Computed values

- AgHgPSe4 (Pc): DFT-r2SCAN lattice constant a 6.578 Å, lattice constant b 6.749 Å, lattice constant c 10.28 Å, density 6.102 g/cm³, mean distance to the nearest neighbour 2.352 Å, β of the conventional cell 128.6 °
- Na3LuCl6 (R3): PET-MAD-S 1.6+D3(BJ) (machine-learned potential) shear modulus (Hill average) 9.98 GPa, Young's modulus (Hill average) 26.22 GPa, elastic constant C11 34.43 GPa, elastic constant C12 16.14 GPa, elastic constant C13 18.62 GPa, elastic constant C33 35.20 GPa
- monoclinic Pb4Mg2S3Se3 (C2/m): DFT-PBEsol lowest optical phonon at the zone centre (negative if imaginary) -58.39 cm⁻¹
- cubic KNaCdSn (F-43m): PET-OMat-S (machine-learned potential) longitudinal speed of sound in a polycrystal 2.630 km/s, transverse speed of sound in a polycrystal 1.277 km/s, elastic Debye temperature 140.1 K
- orthorhombic CsKMg2SbAs (Imm2): DFT (LDA) highest zone-centre vibration of the computed cell 297.5 cm⁻¹, energy of mixing from CsKMg2Sb2 and CsKMg2As2 in the P4mm structure 10.01 meV/atom, hole mass (harmonic mean over directions) 0.496 m_e
- rhombohedral Sc2YAlO6 (R-3): OFR2 volume 11.7 Å³/atom
- GeSn2 (P3m1), +4.5% uniaxial strain along [0001]: DFT-r2SCAN density of states within about 0.4 eV of the Fermi level 0.143 states/eV per atom, energy relative to the unstrained cell 16.45 meV/atom, uniaxial stress, positive in tension 3.580 GPa
- half-Heusler VFeSb: PBEsol+U volume 15.6 Å³/atom
- rhombohedral ScHBrI (R3m): rVV10 electron effective mass 1.20 m_e
- trigonal VTaCSe2 (P3m1), (11-20) plane strained biaxially by +1.5%: r2SCAN+D3(BJ) strain normal to the (11-20) plane -0.344 %
- monoclinic K2LuGaO4 (P2/m): DFT-PBEsol lowest optical phonon at the zone centre (negative if imaginary) 95.96 cm⁻¹, mean electronic relative permittivity 3.903, long-wavelength refractive index (mean over directions) 1.976
- rhombohedral LaIrH6 (R-3m): r2SCAN+D3(BJ) formation energy -0.63 eV/atom
- rhombohedral BaGeO3 (R-3), (11-20) plane strained biaxially by +0.5%: DFT-PBEsol (remark: without LO-TO splitting) highest zone-center phonon 665 cm-1
- rhombohedral HfMoC2 (R3m): r2SCAN+SOC formation energy -0.59 eV/atom
- trigonal Ba3SrNb2O9 (P-3m1), (0001) plane strained biaxially by -1.2%: DFT-r2SCAN lowest optical phonon at the zone centre (negative if imaginary) -83.50 cm⁻¹, mean electronic relative permittivity 4.217, long-wavelength refractive index (mean over directions) 2.054, birefringence (extraordinary less ordinary index) -0.083
- cubic Rb2CaCdF6 (Fm-3m): DFT-PBEsol lowest optical phonon at the zone centre (negative if imaginary) -58.78 cm⁻¹, mean electronic relative permittivity 2.300, long-wavelength refractive index (mean over directions) 1.517, birefringence (extraordinary less ordinary index) 0.000
- monoclinic Ag2HgSnSTe3 (Cm): PET-OMat-S (machine-learned potential) shear modulus (Hill average) 12.80 GPa, Young's modulus (Hill average) 34.41 GPa, Poisson's ratio (Hill average) 0.344, longitudinal speed of sound in a polycrystal 2.969 km/s, transverse speed of sound in a polycrystal 1.449 km/s, elastic Debye temperature 152.1 K
- rhombohedral ordered Na0.5K0.5H (R3m): DFT-PBEsol (remark: doubtful) electron effective mass 0.48 m_e
- Al3PAs2 (Imm2): DFT-PBEsol theoretical smallest direct gap 1.460 eV
- tetragonal Li7O2I3 (I4/mmm): vdW-DF3-opt1 electron effective mass 0.86 m_e
- orthorhombic ScGe2 (Cmcm), biaxially strained by +2% in the (001) plane, cell otherwise fixed: DFT-HSE06 theoretical band gap 0.00 eV [measured: unstrained ScGe2 (Cmcm): band gap = 0 eV (a metal, no gap)]
- rhombohedral BGa4P4Sb (R3m): DFT-PBEsol density of states within about 0.2 eV of the Fermi level 0.122 states/eV per atom
- cubic Cu6MgAl (Fm-3m): DFT-r2SCAN volume 12.4 Å³/atom
- monoclinic Sc3Se2S2 (C2/m): DFT-PBEsol formation energy -1.91 eV/atom